| Compound | Symmetry | Case | Method | Remark | ΔE_f [eV/atom] | measured |
|---|---|---|---|---|---|---|
| KBO₂ | R3̄c | - | RPBE | - | -2.2 | formation enthalpy -981.6 kJ/mol (298.15 K) |
| Cs₂ZnGe₃Te₈ | P2₁2₁2₁ | - | r²SCAN | - | -0.5 | - |
| cubic Na₂WO₄ | - | - | r²SCAN, corrected for spin-orbit coupling | - | -2.3 | formation enthalpy -1546.8 kJ/mol, or -2.2903 eV/atom (cubic, 298 K) |
| vacancy-ordered double perovskite Cs₂TeBr₆ | - | - | optB88-vdW | - | -1.2 | - |
| alpha-MnS | - | - | optB88-vdW | - | -0.6 | formation enthalpy -214 kJ/mol (298 K, thermochemical tables) |
| Mn₄Nb₂O₉ | P3̄c1 | - | RPBE | - | -1.9 | - |
| NiPS₃ | C2/m | - | HSE06+D3 | D3 may have made this false | -0.6 | - |
| Ag₇AsS₆ | P2₁3 | - | BEEF-vdW | - | -0.1 | formation enthalpy -201.9 kJ/mol (powder, 298 K, EMF with solid electrolyte) |
| spinel FeCr₂O₄ | - | - | r²SCAN+U | - | -2.2 | formation enthalpy -1446 kJ/mol (298 K) |
| tetragonal Fe2B | I4/mcm | on the r2SCAN structure | RPA | - | -0.2 | formation enthalpy -71.2 kJ/mol (tetragonal) |
| wadeite-type K₂Si₄O₉ | - | - | LDA | - | -3.0 | K2Si4O9 (phase not stated): formation enthalpy -4315.8 kJ/mol (298 K) |
| A-type Ce₂O₃ | - | - | optB88-vdW | - | -3.6 | formation enthalpy -429.31 kcal/mol (hexagonal, 298.15 K, oxygen bomb calorimetry) |